La8Ti7WMoSb7O48 (P312, trigonal); r2SCAN; V/N: 14 Å^3/atom
K2Mo3S4 (R-3, rhombohedral); r2SCAN; V/N: 23 Å^3/atom
Bi2CuO4 (P42/mbc); r2SCAN; V/N: 17 Å^3/atom; vs experimental value: Bi2CuO4 (P4/ncc): volume = 15.03 Å³/atom (290 K, diffraction)
Zn(OH)Cl (P6_3mc, hexagonal); r2SCAN+rVV10; V/N: 12 Å^3/atom
BaSrBe4N4 (P4/nbm, tetragonal); HSE06; V/N: 13 Å^3/atom
Ba3SbBO3 (P6_3/mmc, hexagonal); HSE06; V/N: 25 Å^3/atom
CaScAl3O7 (P-1, triclinic); HSE06; V/N: 13 Å^3/atom
YBiO4 (C2/c, monoclinic); HSE06+D3; V/N: 13 Å^3/atom
Cd2As2Te (P222_1, orthorhombic); r2SCAN; V/N: 31 Å^3/atom
PtSnTe (P2_13, cubic); r2SCAN; V/N: 23 Å^3/atom
Sc5Re2O12 (C2/m, monoclinic); PBE0; V/N: 11 Å^3/atom
Hf2Sn2C (P-3m1, trigonal); r2SCAN; V/N: 21 Å^3/atom
NaLi4Mg4Zn5BeAl5Te20 (I-4, tetragonal); r2SCAN; V/N: 30 Å^3/atom
K4Ta2Se9 (P2/c, monoclinic); r2SCAN; V/N: 35 Å^3/atom
Mg5RhPd5Pb (I-4m2); r2SCAN; V/N: 16 Å^3/atom
Ag4Au4As (I4/mmm, tetragonal); r2SCAN; V/N: 18 Å^3/atom
MoSeCl (P-1, triclinic); r2SCAN+rVV10; V/N: 21 Å^3/atom
NaSrSmO3 (Imm2, orthorhombic); r2SCAN; V/N: 16 Å^3/atom
Sr7Pb2Ta2N6 (C2, monoclinic); r2SCANh; V/N: 24 Å^3/atom
MgV2N3 (Cm, monoclinic); r2SCAN; V/N: 9 Å^3/atom
CaBe15Se16 (P-3m1); HSE06; V/N: 16 Å^3/atom
Ti3CuAu2 (Pmma); r2SCAN; V/N: 16 Å^3/atom
Pd4Ga3Sn (P2_1, monoclinic); PBEsol; V/N: 15 Å^3/atom
Cs2InGaTeS3 (Cm, monoclinic); r2SCAN+rVV10; V/N: 34 Å^3/atom
Ag15Au2Ir15S32 (C2/m, monoclinic); r2SCANh; V/N: 20 Å^3/atom
Ca6La14BeSn7O42 (P1, triclinic); HSE06; V/N: 14 Å^3/atom
GeSiSe3 (C2/m, monoclinic); r2SCAN+D4; V/N: 25 Å^3/atom
aragonite-type neodymium orthoborate; r2SCAN; V/N: 12 Å^3/atom; vs experimental value: volume = 11.73 Å³/atom (diffraction)
K2Zn2ThSe3S2 (Cmcm, orthorhombic); r2SCAN; V/N: 28 Å^3/atom
TiAs2O5 (Pbcn, orthorhombic); HSE06; V/N: 13 Å^3/atom
Ba2YReO6 (Fm-3m); r2SCAN; V/N: 15 Å^3/atom; vs experimental value: Ba2YReO6 (P21/c): volume = 14.68 Å³/atom (diffraction)
LiTlSe2 (I-42d); r2SCAN; V/N: 27 Å^3/atom